| formula | symmetry | case | theory | remark | result | expt. |
|---|---|---|---|---|---|---|
| cubic Sr₂UCoO₆ | Fm3̄m, cubic | - | PBEsol+U | - | largest spin moment on one atom 2.474 μB | - |
| Ta5WMo6 | Immm | - | BLYP | doubtful: it includes the strain energy of another functional's geometry | formation energy -0.1 eV per atom | - |
| tetragonal BaLi₂GeS₄ | P4̄2₁m, tetragonal | - | PBEsol | - | theoretical band gap 0.0 eV | BaLi2GeS4 (tetragonal, I-42m): band gap = 3.66 eV |
| orthorhombic MnCo | Pnma, orthorhombic | - | BEEF-vdW | - | volume 10 Å³ per atom | - |
| orthorhombic EuZn | Pnma, orthorhombic | constrained to the EuAg lattice | r2SCAN | - | net magnetic moment 3.7 μB per atom | - |
| tetragonal RuCoIr₆ | P4/mmm, tetragonal | pressurized to 2.5 GPa | LDA | - | density of states within about 0.2 eV of the Fermi level 1.132 states/eV per atom | - |
| tetragonal Co₂Cu₂Al₃ | I4mm, tetragonal | - | r2SCAN | - | volume 12 Å³ per atom | - |
| gamma-TaNO | - | (100) biaxial strain, ε = -1.6% | r2SCAN | - | theoretical smallest direct gap 2.797 eV | unstrained TaNO (C2/m): smallest direct gap = 2.59 eV (powder, optical) |
| tetragonal HfVO₄ | P4̄2₁m, tetragonal | - | PET-OMat-S (machine-learned potential) | - | bulk modulus 214 GPa | - |
| hexagonal ordered Mg₀.₅Hg₀.₅Se | P6̄m2, hexagonal | - | LDA | - | density of states within about 0.2 eV of the Fermi level 0.095 states/eV per atom | - |
| Sr4CuAuSb2 | P4/mmm | - | MACE-MPA-0 (machine-learned potential) | - | formation energy -0.7 eV per atom | - |
| hexagonal Y₃IrCuNiAl₃ | P6̄, hexagonal | - | r2SCAN | - | volume 19 Å³ per atom | - |